DFT results

1. trirutile-type NiSb2O6: DFT-r2SCAN site magnetic moment (max.) 1.66 μ_B, μ_0M_s 0.00 T, energy change from FM to the most stable non-FM ordering -9 meV per magnetic atom [measured: ordered moment 1.6 μB (for Ni, 1.5 K, neutron powder diffraction)]
2. cubic TiCo2As [Fm-3m]: DFT-r2SCAN site magnetic moment (max.) 1.36 μ_B, μ_0M_s 0.65 T, magnitude of the spin polarisation P at the Fermi energy 36 %, energy change from FM to the most stable non-FM ordering 17 meV per magnetic atom
3. Cu2MgO4 [C2/m]: DFT-r2SCAN site magnetic moment (max.) 1.00 μ_B, μ_0M_s 0.00 T, energy change from FM to the most stable non-FM ordering -10 meV per magnetic atom
4. rhombohedral Np3Pd2As2Te [R-3m]: DFT-PBE site magnetic moment (max.) 3.87 μ_B, μ_0M_s 0.81 T, magnitude of the spin polarisation P at the Fermi energy 95 %, energy change from FM to the most stable non-FM ordering 22 meV per magnetic atom
5. CoVOF6 [P1]: r2SCAN+rVV10 site magnetic moment (max.) 3.05 μ_B, μ_0M_s 0.00 T, energy change from FM to the most stable non-FM ordering -62 meV per magnetic atom
6. FeTiO3 [Cmcm]: r2SCAN+U site magnetic moment (max.) 3.50 μ_B, μ_0M_s 0.00 T, energy change from FM to the most stable non-FM ordering -11 meV per magnetic atom [measured: FeTiO3 (R-3): ordered moment 4 μB (for Fe, approximate, neutron diffraction)]
7. Fe2O2(OH)Cl [Pmn21]: r2SCAN+U+rVV10 site magnetic moment (max.) 3.89 μ_B, μ_0M_s 0.00 T, energy change from FM to the most stable non-FM ordering -207.9 meV per magnetic atom
8. LiCuMn2O8(O2) [P1]: DFT-PBE site magnetic moment (max.) 0.56 μ_B, μ_0M_s 0.08 T, energy change from FM to the most stable non-FM ordering 0.0 meV per magnetic atom
9. cubic Fe11Co3Rh2 [Pm-3m]: DFT-r2SCAN site magnetic moment (max.) 3.03 μ_B, μ_0M_s 2.30 T, magnitude of the spin polarisation P at the Fermi energy 44 %, energy change from FM to the most stable non-FM ordering 262.7 meV per magnetic atom
10. monoclinic CrS [C2/c]: DFT-r2SCAN site magnetic moment (max.) 3.31 μ_B, μ_0M_s 0.00 T, energy change from FM to the most stable non-FM ordering -109 meV per magnetic atom [measured: ordered moment 3.4 μB (for Cr, 77 K)]
11. KLaNbMoO6 [C2/m]: DFT-HSE06 site magnetic moment (max.) 1.50 μ_B, μ_0M_s 0.00 T
12. rhombohedral Mn2Co3Sb2 [R3m]: DFT-r2SCAN site magnetic moment (max.) 3.65 μ_B, μ_0M_s 1.04 T, magnitude of the spin polarisation P at the Fermi energy 72 %, energy change from FM to the most stable non-FM ordering 22 meV per magnetic atom [measured: Co1.5MnSb (alloy, L2_1/C1_b): saturation moment per atom 1.4 μB]
13. orthorhombic CeFe2AsN [Cmcm]: DFT-r2SCAN site magnetic moment (max.) 2.48 μ_B, μ_0M_s 0.06 T, magnitude of the spin polarisation P at the Fermi energy 52 %, energy change from FM to the most stable non-FM ordering -54 meV per magnetic atom
14. orthorhombic VMnAs2 [Pmc21]: DFT-r2SCAN site magnetic moment (max.) 3.53 μ_B, μ_0M_s 0.00 T, magnitude of the spin polarisation P at the Fermi energy 0.0 %
15. monoclinic CuMnBr4 [P2/m]: r2SCAN+U (remark: the magnetic order is undecided) site magnetic moment (max.) 4.45 μ_B, μ_0M_s 0.00 T, magnitude of the spin polarisation P at the Fermi energy 0.0 %, energy change from FM to the most stable non-FM ordering -2 meV per magnetic atom
16. tetragonal Sr2CoO3Br [P4/nmm]: DFT-PBE site magnetic moment (max.) 2.17 μ_B, μ_0M_s 0.00 T, energy change from FM to the most stable non-FM ordering -131 meV per magnetic atom
17. cubic LuRu2 [Fd-3m]: DFT-r2SCAN site magnetic moment (max.) 0.19 μ_B, μ_0M_s 0.07 T, magnitude of the spin polarisation P at the Fermi energy 41 %, energy change from FM to the most stable non-FM ordering 3 meV per magnetic atom
18. monoclinic LiVBeH5 [C2/c]: DFT-r2SCAN site magnetic moment (max.) 1.65 μ_B, μ_0M_s 0.00 T, energy change from FM to the most stable non-FM ordering -155 meV per magnetic atom
19. tetragonal Sr3CoON2 [P4/mmm]: DFT-r2SCAN site magnetic moment (max.) 2.06 μ_B, μ_0M_s 0.00 T, energy change from FM to the most stable non-FM ordering -13 meV per magnetic atom
20. tetragonal La2CuNiO4 [I4/mmm]: DFT-PBE site magnetic moment (max.) 0.38 μ_B, μ_0M_s 0.00 T, magnitude of the spin polarisation P at the Fermi energy 0.0 %, energy change from FM to the most stable non-FM ordering -6 meV per magnetic atom
21. tetragonal Ti2MoPb [P42/mmc]: DFT-r2SCAN site magnetic moment (max.) 0.66 μ_B, μ_0M_s 0.29 T, magnitude of the spin polarisation P at the Fermi energy 31 %, energy change from FM to the most stable non-FM ordering 10 meV per magnetic atom
22. tetragonal Ca3CoB [P4/nmm]: DFT-r2SCAN site magnetic moment (max.) 0.18 μ_B, μ_0M_s 0.00 T, magnitude of the spin polarisation P at the Fermi energy 0.0 %, energy change from FM to the most stable non-FM ordering -44 meV per magnetic atom
23. tetragonal CaFe3N4 [I-42m]: DFT-r2SCAN site magnetic moment (max.) 2.86 μ_B, μ_0M_s 0.00 T, magnitude of the spin polarisation P at the Fermi energy 0.0 %
24. rhombohedral RbSnS2 [R-3m]: DFT-r2SCAN (remark: the magnetic order is undecided) site magnetic moment (max.) 0.04 μ_B, μ_0M_s 0.02 T, magnitude of the spin polarisation P at the Fermi energy 16 %, energy change from FM to the most stable non-FM ordering 0.0 meV per magnetic atom
25. cubic Ba2MgFeO6 [Fm-3m]: DFT-r2SCAN site magnetic moment (max.) 2.43 μ_B, μ_0M_s 0.18 T
26. tetragonal Sr4CuZnW2O12 [P4/m]: DFT-r2SCAN site magnetic moment (max.) 0.71 μ_B, μ_0M_s 0.00 T, energy change from FM to the most stable non-FM ordering -2 meV per magnetic atom
27. rhombohedral Zr6Fe14Co8Zn [R3m]: DFT-r2SCAN site magnetic moment (max.) 2.88 μ_B, μ_0M_s 1.29 T, magnitude of the spin polarisation P at the Fermi energy 38 %, energy change from FM to the most stable non-FM ordering 40 meV per magnetic atom
28. rhombohedral Fe3NiRhIr3 [R3m]: DFT-r2SCAN site magnetic moment (max.) 3.39 μ_B, μ_0M_s 0.26 T, magnitude of the spin polarisation P at the Fermi energy 61 %, energy change from FM to the most stable non-FM ordering -67.7 meV per magnetic atom
29. orthorhombic FeGaN2 [Pna21]: r2SCAN+rVV10 site magnetic moment (max.) 3.39 μ_B, μ_0M_s 0.00 T, energy change from FM to the most stable non-FM ordering -526.9 meV per magnetic atom
30. Ag2VF8 [P-1]: r2SCAN+U (remark: the magnetic order is undecided) site magnetic moment (max.) 0.33 μ_B, μ_0M_s 0.07 T, magnitude of the spin polarisation P at the Fermi energy 99 %, energy change from FM to the most stable non-FM ordering 0.0 meV per magnetic atom
31. trigonal Ca2EuO3 [P-3m1]: DFT-r2SCAN (remark: the magnetic order is undecided) site magnetic moment (max.) 6.63 μ_B, μ_0M_s 0.00 T, magnitude of the spin polarisation P at the Fermi energy 0.0 %, energy change from FM to the most stable non-FM ordering 0.0 meV per magnetic atom
32. K2Os3O8 [C2/m]: r2SCAN+rVV10 site magnetic moment (max.) 0.57 μ_B, μ_0M_s 0.00 T, magnitude of the spin polarisation P at the Fermi energy 0.0 %, energy change from FM to the most stable non-FM ordering -30.4 meV per magnetic atom